With PBEsol, we obtain for the C_Ge defect in ordered Ge0.125Si0.875 in #146 (1/4 substitution) an energy of substitution of 0.92 eV.
Calculations on AlTlPAs(11-20) in #156 (10.3 Å thin film) with PBEsol yield a calculated minimum vertical band gap of 0.765 eV.
Calculations on the (001) surface of YCrO3 in Pnma (7.8 Å film) with PBEsol (remark: not the ground state) yield a valence band maximum below the vacuum level of 3.85 eV.
Calculations on ScMg2 in #194 with PBEsol yield a formation energy of 0.03 eV/atom.
With RPBE, we obtain for the Co_Os defect in hexagonal close-packed osmium (1/36 substitution) a density of states within about 0.4 eV of the Fermi energy of 0.640 states/eV per atom.
When ZrS3 (P21/m) is measured, the formation enthalpy is -619.8 kJ/mol (powder, assessed value from Chemical Thermodynamics of Zirconium). Calculations on ZrS3 in P21/m with PBE+D3(BJ) yield a formation energy of -1.39 eV/atom.
With PBE, we obtain for the N_O defect in magnesium oxide (MgO) in #139 (+0.8% biaxial strain in the (001) plane, 1/27 doping) an energy of substitution of 5.98 eV.
With optB88-vdW, we obtain for PbGe in #216 a density of states within about 0.4 eV of the Fermi energy of 0.183 states/eV per atom.